Computed values

Within DFT (LDA), Al4 Cu1 Ru1 (space group R-3m) is found to have a calculated electronic band gap of 0.0 eV. Within DFT-PBE, a neutral As vacancy in In2PAs (space group P-4m2) (32-atom cell, from the pure elements) (remark: doubtful: it includes the strain energy of another functional's geometry) is found to have an E_form of 1.6 eV. Within Stillinger-Weber (force field), Cd3HgSe4 (space group Pm) is found to have an average volume per atom of 28 Å3/atom. A (10-10)-oriented surface of In1 N1 (d_slab = 6.2 Å) was studied in rSCAN, where its E_vac − E_VBM equals 5.4 eV. The (001) surface of ε-Ti2N (space group P42/mnm) (7.6 Å film) was studied in DFT-PBEsol, where its electronic DOS in a window of about ±0.2 eV centered on the Fermi energy equals 0.961 states/eV per atom. Within DFT-PBE, a (1 0 0)-oriented surface of Ga1 O3 Sc1 (space group C2/m) (d_slab = 6.3 Å) is found to have a mean nearest-neighbour distance of 1.900 angstrom, a film thickness (nucleus to nucleus) of 4.199 angstrom and a shortest interatomic contact of 1.853 angstrom. Within PBE+D3, Bi3 Sb1 Se1 Te5 (space group Cm) (remark: doubtful) is found to have a mh* (harmonic average over directions) of 0.369 m0. Within DFT-PBEsol, a (0 1 0)-oriented surface of ordered GeS0.4Te0.6 (space group Cm) (d_slab = 6.0 Å) is found to have a mean nearest-neighbour distance of 2.520 angstrom, a film thickness (nucleus to nucleus) of 4.138 angstrom and a shortest interatomic contact of 2.226 angstrom. ordered In0.75Ga0.25Se0.75S0.25 (space group P3m1) was studied in r2SCAN+D3(BJ), where its calculated width of the largest electronic gap close to EF equals 0.927 eV and its calculated electronic gap between occupied and empty levels equals 0.927 eV. A neutral aluminum interstitial in Al9 Ba1 Fe2 (space group P6/mmm) (24-atom supercell, elemental reference states) was studied in revTPSS (remark: doubtful: it includes the strain energy of another functional's geometry), where its E_form equals 1.3 eV. Within revPBE, a (1 0 0)-oriented surface of O2 Zr1 (space group Pca21) (d_slab = 8.0 Å) is found to have a calculated electronic band gap of 3.7 eV. When bulk O2 Zr1 (P21/c) is measured, the band gap is 5.5 eV. Within DFT-PBE, Ba1 O9 Sn3 Sr2 (space group P-3m1) (remark: doubtful: the cell and its end members may not have kept one structure) is found to have a mixing energy relative to BaSnO3 and SrSnO3 in the Pm-3m structure of 1.499 meV per atom. Carbon incorporated on the nitrogen sublattice in Ca2 N1 (space group R-3m) (C doping level: 8.33%) was studied in DFT-PBEsol, where its electronic DOS in a window of about ±0.4 eV centered on the Fermi energy equals 0.343 states/eV per atom. Within DFT-PBEsol, a film, in (10-10) orientation, of Cu1 Sn1 (roughly 7 Å in thickness, outermost Sn sites occupied by Al) is found to have a mean nearest-neighbour distance of 2.476 angstrom, an out-of-plane distance between the outermost atoms of 4.459 angstrom and a distance from a substituent to the closest unsubstituted atom of the slab of 2.443 angstrom. Within DFT-PBE, chlorine incorporated on the sulfur sublattice in Lu1 O1 Rb1 S1 (space group R3m) (1 of 7 replaced) is found to have a unit-cell edge length a of 3.679 angstrom, a lattice constant c of 21.92 angstrom, an average nearest-neighbor distance at the 3-coordinate dopant site of 2.799 angstrom and a ΔV/V (per-atom volumes) of 1.261 %. Within DFT-PBEsol, Ag substituting for Rh in B2 FeRh (space group Pm-3m) (1 in 16) is found to have an electronic DOS in a window of about ±0.4 eV centered on the Fermi energy of 1.092 states/eV per atom, a degree of spin polarisation around EF of -64.27 %, a total spin moment per cell of 65.24 μB and a maximum atom-resolved spin moment of 3.111 μB. Within DFT-PBEsol, a (1 1 0)-oriented surface of F4 Li1 V1 (space group I41/a) (d_slab = 5.1 Å) is found to have a surface energy σ of 0.3 J m⁻². The neutral hydrogen vacancy in delta-NbH2 (24-atom host supercell, Nb-rich regime) was studied in DFT-r2SCAN (remark: doubtful: it includes the strain energy of another functional's geometry), where its E_form equals -0.1 eV. The (100) surface of In3Ga2As5 (space group Imm2) (6.3 Å film) was studied in DFT-r2SCAN, where its E_vac − E_VBM equals 5.2 eV. Within DFT-PBEsol, Ge2 Si4 W3 (space group C2/m) is found to have a ΔEf of -0.3 eV per atom. Within PBE+D3(BJ), a sheet of 2H-WSSe (space group P63mc) (1 layer) is found to have a cleaving energy of 0.6 J m⁻². Within vdW-DF, a film, in (111) orientation, of Co (roughly 10 Å in thickness, outermost Co sites occupied by Pd) is found to have a net spin moment of 1.1 Bohr magnetons per atom. Within DFT-PBE, Ti1 W2 (space group Fmmm) is found to have an electronic DOS in a window of about ±0.2 eV centered on the Fermi energy of 0.976 states/eV per atom and a ⟨vF⟩ of 4.618 10⁵ m/s. Within PBE0@PBE, a sheet of skippenite (Bi2Se2Te) (space group R-3m) (1 layer) is found to have a calculated electronic band gap of 2.3 eV. When bulk Bi2Se2Te (alloy, R-3m) is measured, the band gap is 0.25 eV (ARPES at 10-80 K). A neutral zirconium-on-hafnium antisite in Al1 C4 Hf1 Zr2 (space group Pmmm) (32-atom supercell, elemental reference states) was studied in DFT (LDA) (remark: doubtful: it includes the strain energy of another functional's geometry), where its E_form equals 0.1 eV. A (11-20)-oriented surface of delafossite LaCuO2 (d_slab = 9.6 Å) was studied in DFT-r2SCAN, where its E_vac − E_VBM equals 3.5 eV. Within AM05, the neutral germanium vacancy in Ge1 Si1 W1 (space group I4mm) (27-atom supercell, elemental reference states) (remark: doubtful: it includes the strain energy of another functional's geometry) is found to have an E_form of 2.4 eV. The (010) surface of Nb2SC (space group Imm2) (7.9 Å film) was studied in BLYP (remark: doubtful: it includes the strain energy of another functional's geometry), where its surface energy σ equals 1.8 J m⁻². A neutral germanium-on-silicon antisite (next to 3 Ge and 1 Si) in ordered Si0.5Ge0.5 (space group Cm) (36-atom host supercell, Ge-rich regime) was studied in DFT (LDA) (remark: doubtful: it includes the strain energy of another functional's geometry), where its E_form equals 0.0 eV. A (1 0 0)-oriented surface of Al1 Li3 Mo2 O6 (space group C2/m) (d_slab = 9.0 Å) was studied in PET-OMat-S (machine-learned potential), where its surface energy σ equals 1.4 J m⁻². A (0001)-oriented surface of Sn2 W1 (space group P6222) (d_slab = 10.0 Å) was studied in DFT-PBE, where its work function φ equals 4.2 eV. Within r2SCAN+rVV10, GeSb2Se4 (space group R-3m) is found to have an electronic DOS in a window of about ±0.4 eV centered on the Fermi energy of 0.407 states/eV per atom.